Computed values

| formula | symmetry | theory | volume [Å3/atom] | expt. |
|---|---|---|---|---|
| Sc5Pd4Au | P4/mmm | DFT (r2SCAN) | 18.2 | - |
| HgInAu₄Ag₂Mg₄ | P2/m | DFT (r2SCAN) | 18.3 | - |
| Sn₃ZrS₇Se | Pm | rVV10 | 24.0 | - |
| TlRb₂Cl₅ | I4mm | hybrid DFT (HSE06) | 35.7 | - |
| PbMoO₄ | I4₁md | DFT (PBEsol) | 14.1 | PbMoO4 (I41/a): volume 14.90 Å³/atom (diffraction) |
| KGeH₃ (potassium germyl) | P2₁/m | PET-OMAD-S (machine-learned potential) | 16.2 | - |
| ordered Tl₈Al₀.₅Ga₀.₅ | C2/m | DFT (PBEsol) | 27.5 | - |
| Sn₂Mo₂Se₅S₃ | Pm | r2SCAN+rVV10 | 22.9 | - |
| Tl₄Ag₄S₆TeSe | P1 | DFT (PBEsol) | 26.3 | - |
| In₃AuNi₂Y₃ | P6̄2m | DFT (PBEsol) | 20.5 | - |
| ordered Sn₀.₅Ge₀.₅Te | Cm | SevenNet-l3i5 (machine-learned potential) | 30.9 | - |
| AlZn₂Pt₅ | Pbam | PET-OMat-S (machine-learned potential) | 14.9 | - |